{"compound": "TbB", "space_group": "Cmcm", "method": "r²SCAN+rVV10", "area-normalized exfoliation energy [meV Å⁻²]": 111.2}
{"compound": "(10-1) BiSc3S6 surface", "space_group": "P21/m", "method": "DFT (r2SCAN)", "E_surf [J/m^2]": 0.46}
{"compound": "Th2Pd2Sb", "space_group": "P4/mbm", "method": "DFT (r2SCAN)", "mass density [g/cm³]": 11.07, "energy above the convex hull of competing phases [meV atom⁻¹]": 30, "atomization energy per atom [eV per atom]": 5.48, "total DOS at the Fermi energy [per eV per atom]": 0.61}
{"compound": "β-GaS", "method": "an optimally tuned hybrid (PBE-based, with a spin-orbit correction)", "theoretical direct–fundamental bandgap difference (optimally tuned hybrid functional) [eV]": 0.31}
{"compound": "Pd2CuAl4", "space_group": "P4/mmm", "method": "DFT (r2SCAN)", "volume per atom [Å^3/atom]": 15.1}
{"compound": "hexagonal FeGe", "method": "DFT (r2SCAN)", "mass density [g/cm³]": 7.27, "energy above the convex hull of competing phases [meV atom⁻¹]": 58, "atomization energy per atom [eV per atom]": 4.26, "total DOS at the Fermi energy [per eV per atom]": 0.64}
{"compound": "Li4TaNb3O12", "space_group": "R3", "system": "Zr on Nb's site", "method": "the study of a defect (r²SCAN, along one configuration coordinate)", "defect electron-phonon coupling strength (Huang-Rhys S)": 23.9, "room-temperature spectral width of the acceptor emission [eV]": 0.734}
{"compound": "ThFe5", "space_group": "P6/mmm", "system": "(11-21) surface", "method": "DFT (r2SCAN)", "E_surf [J/m^2]": 1.95}
{"compound": "Cu3Nb2O8", "space_group": "P-1", "method": "DFT (r2SCAN)", "bulk modulus B [GPa]": 118}
{"compound": "La8Ge5Bi", "space_group": "I-4", "method": "DFT (PBEsol)", "shear modulus [GPa]": 29, "Young's modulus (Y) [GPa]": 73}
{"compound": "Cu2CdSiS4", "space_group": "Pc", "method": "hybrid DFT (HSE06)", "theoretical Eg^dir [eV]": 2.54, "theoretical band gap in the presence of spin-orbit coupling [eV]": 2.54, "measured": "Cu2CdSiS4 (Pmn21): band gap 2.52 eV (powder, UV/Vis/NIR diffuse reflectance); Cu2CdSiS4 (orthorhombic, Pmn21): band gap 2.45 eV"}
{"compound": "ZrNb3C4", "space_group": "Cmmm", "method": "DFT (r2SCAN)", "ΔEf [eV per atom]": -0.74}
{"compound": "(001) TiPd7Pb2 surface", "space_group": "I4/mmm", "method": "RPA, on RPBE's structures", "RPA adsorption energy of H [eV]": -0.01}
{"compound": "orthorhombic ScRuSi", "method": "DFT (r2SCAN)", "ΔEf [eV per atom]": -0.94}
{"compound": "Nd2CuTe4", "space_group": "P21", "method": "DFT (r2SCAN)", "bulk modulus B [GPa]": 50}
{"compound": "B20 NiSi", "system": "point defect B_i", "method": "DFT (r2SCAN)", "single-atom boron binding energy in the host [eV]": -2.67, "V(host + one B atom) − V(host) [Å^3]": 8.7, "change in total magnetization of the cell upon insertion of one B atom [μB]": 0.00}
{"compound": "Ag24S8ClF7", "space_group": "R3", "system": "(01-12) surface", "method": "DFT (r2SCAN)", "remark": "perhaps lowered by a distortion", "E_surf [J/m^2]": 0.31}
{"compound": "(101) CaRh2Si surface", "space_group": "Pnma", "method": "DFT (r2SCAN)", "E_surf [J/m^2]": 1.24}
{"compound": "K2SnSe3", "space_group": "P21/c", "method": "DFT (r2SCAN)", "mass density [g/cm³]": 3.39, "energy above the convex hull of competing phases [meV atom⁻¹]": -7, "atomization energy per atom [eV per atom]": 3.14, "measured": "K2SnSe3 (triclinic, P-1): density 3.53 g/cm³ (single crystal, calculated from X-ray cell)"}
{"compound": "SrLaFeO4", "space_group": "P4/nmm", "method": "r²SCAN+U", "largest local moment [μB]": 3.84, "μ0M [T]": 0.00, "ferromagnetic stabilization energy relative to the lowest competing magnetic order [meV per magnetic atom]": -220, "measured": "SrLaFeO4 (K2NiF4 type, I4/mmm): ordered moment 4.96 μB (single crystal, for Fe)"}
{"compound": "(041) W3B surface", "space_group": "Cmcm", "method": "DFT (r2SCAN)", "work function φ [eV]": 4.45}
{"compound": "Be2Sn2AsP3", "space_group": "C2", "method": "hybrid DFT (HSE06)", "theoretical Eg^dir [eV]": 1.60, "theoretical band gap in the presence of spin-orbit coupling [eV]": 1.44, "mass density [g/cm³]": 4.34, "energy above the convex hull of competing phases [meV atom⁻¹]": 13}
{"compound": "(11-23) RbSbTe2 surface", "space_group": "R-3m", "method": "r²SCAN+rVV10", "E_surf [J/m^2]": 0.31}
{"compound": "Pb7ZnTi8O24", "space_group": "Pm-3m", "system": "gap: HSE06, wavelength: 589, thickness: 500", "method": "r²SCAN with spin-orbit coupling, by independent particles and with the shift to HSE06's gap, at 589 nm", "refractive index at 589 nm including spin-orbit coupling (for photon energies below the direct gap)": 2.83, "Δn at 589 nm (with SOC, for hν < direct Eg)": 0.000}